MS0 predicts that Ga3AlO6 (Cmc21) has a calculated minimum direct band gap of 2.737 eV. Experimentally, Al0.5Ga1.5O3 (alloy, monoclinic beta, C2/m) has a band gap of 5.15 eV (film, XPS energy loss onset).

MACE-MPA-0 (machine-learned potential) gives Ca2CdPBi (Cmc21, No. 36) a minimum optical phonon frequency ω_min at the Γ point (imaginary modes negative) of 42.78 cm^-1.

r²SCAN predicts that Bi2ThLi2 (P-3m1, No. 164) (under an applied pressure of 1 GPa) has a volume per atom of 28.0 Å³/atom.

MACE-MPA-0 (machine-learned potential) gives cubic inverse perovskite Ca3GeO (under an applied pressure of 1 GPa) a volume per atom of 21.5 Å³/atom. In the lab, Ca3GeO (Pm-3m) at ambient pressure shows a volume of 21.14 Å³/atom (diffraction).

MACE-MPA-0 (machine-learned potential) predicts that MnCo2Ir2ZnGa2 (P4mm) has an E_form of -0.29 eV/atom.

r²SCAN predicts that Ti5Ni6Al (Immm) has a near-Fermi-level density of states (DOS, window half-width ≈ 0.4 eV) of 1.029 states/eV per atom.

HSE06 predicts that Sn3PtS7Te (R3m) (+3% uniaxial strain along [0001]) has a volume per atom of 24.6 Å³/atom.

M05-2X predicts that high quartz (silicon(IV) oxide) has a calculated band-gap energy of 10.71 eV. In experiments on SiO2 (hexagonal, P3121), the band gap is 8.9 eV (direct).

r²SCAN predicts that Ni3Ir2CoGeSi5 (Pmm2, No. 25) has an E_form of -0.36 eV/atom.

r²SCAN predicts that Hg2TlCsSb2 (P-3m1, No. 164) has a volume per atom of 36.4 Å³/atom.

sX-LDA gives Mg6Ca3Sb2NAs3 (P31m, No. 157) an electron effective mass of 0.16 m₀.

r²SCAN predicts that ilmenite cadmium metastannate (uniaxial [11-20] strain of +1%) has a volume per atom of 13.0 Å³/atom.

rev-vdW-DF2 predicts that Mo3TiSe2Te6 (P3m1, No. 156) (biaxially strained by -1.5% in the (0001) plane) has a volume per atom of 23.9 Å³/atom.

PBEsol gives YCoIn (C2/m) a bulk modulus K of 84 GPa.

rMS-RPBEl gives CsCl-type AlPd (uniaxial [111] strain of +1%) a volume per atom of 14.4 Å³/atom.

PBEsol predicts that In6AsSb5 (Pmm2, No. 25) has a shear modulus (VRH average) of 20.84 GPa, a Hill Young's modulus EH of 54.07 GPa, a polycrystalline Poisson's ratio ν (Hill average) of 0.297, an empirical Vickers hardness estimate of 3.147 GPa, a longitudinal wave velocity of the polycrystalline aggregate of 3.572 km/s and a shear sound speed (polycrystalline) of 1.919 km/s.

MS1 gives KSbSe2 (P4/mbm, No. 127) a volume per atom of 30.2 Å³/atom. When KSbSe2 (P-1) is measured, the volume is 30.48 Å³/atom (diffraction).

PBEsol gives ordered PbSe0.5S1.5 (Pmc21, No. 26) an E_form of -0.33 eV/atom.

SevenNet-0 (machine-learned potential) gives YMn3In9 (C2/m) an E_form of 0.00 eV/atom.

MACE-MPA-0 (machine-learned potential) gives Cd2Ga3 (R-3m, No. 166) an elastic stiffness coefficient c11 of 53.25 GPa, an elastic stiffness coefficient c12 of 46.34 GPa, an elastic stiffness coefficient c13 of 36.02 GPa, an elastic stiffness coefficient c33 of 34.62 GPa and an elastic stiffness coefficient c44 of 0.00 GPa.

PBEsol gives VNbK2S4 (P-6m2, No. 187) an elastic stiffness coefficient c33 of 171.3 GPa, an elastic stiffness coefficient c44 of 46.36 GPa, a polycrystalline Poisson's ratio ν (Hill average) of 0.231, a longitudinal wave velocity of the polycrystalline aggregate of 6.090 km/s, a shear sound speed (polycrystalline) of 3.601 km/s and a θD from elastic constants of 446.9 K.

r²SCAN gives Mo3Au5 (Pmm2) (on the lattice of Mo3Pd5) a near-Fermi-level density of states (DOS, window half-width ≈ 0.2 eV) of 0.516 states/eV per atom.

optB88-vdW gives SiC (carborundum) (P-4m2, No. 115) a calculated band-gap energy of 0.00 eV. In the lab, SiC (6H, P63mc) shows a band gap of 3.02 eV (298 K).

r²SCAN+D3(BJ) gives 2H-tantalum(IV) selenide (uniaxial [11-20] strain of -1%) a near-Fermi-level density of states (DOS, window half-width ≈ 0.2 eV) of 0.776 states/eV per atom, a strain energy Es of 1.020 meV per atom and a stress along the uniaxial loading direction (positive for tension) of -1.523 GPa.

PBEsol+DMFT gives MnVBaP2 (F222, No. 22) (remark: not the ground state) a calculated band-gap energy of 0.00 eV.

HSE06 predicts that La4GePTe2 (P2/m, No. 10) has a near-Fermi-level density of states (DOS, window half-width ≈ 0.4 eV) of 0.283 states/eV per atom.

OFR2 gives Sn3Ta2S6Se4 (P3m1, No. 156) a near-Fermi-level density of states (DOS, window half-width ≈ 0.4 eV) of 0.280 states/eV per atom.

HISS predicts that CrMn2GeS6 (R3, No. 146) (uniaxial [0001] strain of +4.5%) has a largest single-site spin moment (m_max) of 3.956 μ_B.

AM05 gives Mg2SrO3 (Immm, No. 71) (in the unit cell of BaMg2O3) an electron effective mass of 0.34 m₀.

PBEsol predicts that ZnRh3 (Imm2, No. 44) (biaxially strained by -0.75% in the (100) plane) has a calculated band-gap energy of 0.00 eV.

WC predicts that ZnWO4 (zinc tungsten oxide) (I41/a, No. 88) (remark: doubtful: it includes the strain energy of another functional's geometry) has an E_form of -1.92 eV/atom. Experiment gives ZnWO4 (sanmartinite, P2/c) a formation enthalpy of -294.6 kcal/mol (298 K).

r²SCAN predicts that HfMoTiO9 (P4mm, No. 99) has a volume per atom of 15.1 Å³/atom.